We ran SevenNet-0 (machine-learned potential) on TiLiNa2Cl6 (P-3m1) and found that its formation energy is -1.73 eV per atom.
When KInAs (C2/m) (on the lattice of RbInAs) is calculated with PBEsol (remark: doubtful: the gap is so narrow that the bands may be inverted), the mean electron effective mass is 0.15 electron masses.
When Al2MoTi3 (P4/mmm) (under 2 GPa pressure) is calculated with r2SCAN, the volume is 15.8 Å³ per atom.
When Pt7Rh (Fm-3m) is calculated with r2SCAN, the formation energy is 0.01 eV per atom.
We ran vdW-DF3-opt2 on Sn2GaAlBa2H2 (P3m1) (uniaxially strained by +2.25% along [0001]) and found that its theoretical band gap is 0.29 eV.
When LiSbSe2 (R-3m) (in the InSbSe2 lattice) is calculated with PET-OMat-S (machine-learned potential), the bulk modulus is 16 GPa.
We ran r2SCAN on BiCdRbBr6 (P312) (remark: doubtful: two programs disagree under PBEsol) and found that its mean electron effective mass is 1.09 electron masses.
When HfBa2OS3 (Immm) (+0.5% equibiaxial strain in (001)) is calculated with SCAN0, the theoretical band gap is 3.53 eV.
We ran PET-OMat-S (machine-learned potential) on CdAl2Pd3Y3 (Amm2) and found that its bulk modulus is 88 GPa.
We ran HSE06+D3(BJ) on C2N4O4S3 (C2/c) (under 1.5 GPa pressure) and found that its theoretical smallest direct gap is 2.650 eV and its hole mass (harmonic mean over directions) is 2.202 m_e.
We ran MEAM (force field) on Pd3V2 (I4/mmm) (uniaxially strained by -1.5% along [110]) and found that its volume is 14.4 Å³ per atom.
We ran PBEsol on NaMgRbTe2 (I-4m2) and found that its bulk modulus is 17 GPa.
When V5Te4 (I4/m) is calculated with PET-OMat-S (machine-learned potential), the volume is 20.8 Å³ per atom.
We ran HSE06 on chalcopyrite zinc silicon arsenide (-1.2% equibiaxial strain in (110)) and found that its volume is 21.2 Å³ per atom.
We ran r2SCAN+D3(BJ) on VS2 (vanadium disulfide) (P63mc) and found that its theoretical band gap is 0.00 eV.
When wurtzite-stannite Cu2MgSiSe4 (+1.5% equibiaxial strain in (010)) is calculated with PBEsol, the volume is 22.0 Å³ per atom. Experiment gives unstrained Cu2MgSiSe4 (Pmn21) a volume of 21.98 Å³/atom (293 K, diffraction).
We ran MACE-MPA-0 (machine-learned potential) on Ni2Ti (Fd-3m) and found that its formation energy is -0.35 eV per atom.
When Rb2PbCl4 (C2/m) is calculated with PBEsol, the volume is 31.7 Å³ per atom.
We ran PBEsol on Ru4PtNi (Cm) (Cm order with 50% unlike pairs) and found that its transverse speed of sound in a polycrystal is 3.157 km/s and its elastic Debye temperature is 444.9 K.
We ran r2SCAN on PbNi9Fe2 (P4/mmm) and found that its density of states within about 0.4 eV of the Fermi level is 0.567 states/eV per atom, its spin polarisation near the Fermi level is -50.04 %, its largest spin moment on one atom is 3.213 μB and its orbital moment of the most magnetic element is 0.036 μB.
We ran r2SCAN on Li3SbO4 (I4/mmm) (on the lattice of Li3UO4) and found that its mean electron effective mass is 0.55 electron masses.
When IrGe (P63/mmc) is calculated with r2SCAN, the formation energy is -0.27 eV per atom. As measured, IrGe (Pnma) has a formation enthalpy of -66.21 kJ/mol (direct synthesis calorimetry).
We ran r2SCAN on MgNiC2 (P4/nmm) and found that its formation energy is 0.13 eV per atom.
We ran r2SCAN on FeIr3Ni2 (Cmmm) (on the lattice of FeCo3Ni2) and found that its longitudinal speed of sound in a polycrystal is 6.532 km/s, its transverse speed of sound in a polycrystal is 3.352 km/s and its elastic Debye temperature is 504.5 K.
When FePS4 (C2/m) is calculated with PBEsol+SOC, the net magnetic moment is 0.17 μB per atom.
When ZrTa2SnSe8 (P2/m) (-2% uniaxial strain along [010]) is calculated with r2SCAN+rVV10, the volume is 24.4 Å³ per atom.
When Li5PS4Cl2 (Amm2) (uniaxially strained by -1.5% along [010]) is calculated with PBEsol, the hole mass (harmonic mean over directions) is 1.236 m_e, the energy relative to the unstrained cell is 0.576 meV/atom and the uniaxial stress, positive in tension is -0.602 GPa.
When CoPd4In5 (P4/mmm) is calculated with MACE-MPA-0 (machine-learned potential), the lowest optical phonon at the zone centre (negative if imaginary) is 41.40 cm⁻¹.
When InSc2Se (R-3m) (uniaxially strained by +1.5% along [11-20]) is calculated with r2SCAN, the density of states within about 0.2 eV of the Fermi level is 0.526 states/eV per atom, the mean Fermi velocity is 4.069 10⁵ m/s, the energy relative to the unstrained cell is 1.064 meV/atom and the uniaxial stress, positive in tension is 1.009 GPa.
When CaCrO3 (Pm-3m) is calculated with SCAN+rVV10 (remark: not the ground state), the volume is 10.6 Å³ per atom.
When Pd2Si3 (P63/mmc) (in the Pd2Ge3 lattice) is calculated with PET-OMAD-S (machine-learned potential), the shear modulus (Hill average) is 28.50 GPa, the Young's modulus (Hill average) is 77.27 GPa, the elastic constant C11 is 128.0 GPa, the elastic constant C12 is 72.38 GPa, the elastic constant C13 is 61.51 GPa and the elastic constant C33 is 157.9 GPa.
When AlInTi2 (P4/mmm) (-1.6% equibiaxial strain in (100)) is calculated with LDA, the volume is 16.2 Å³ per atom.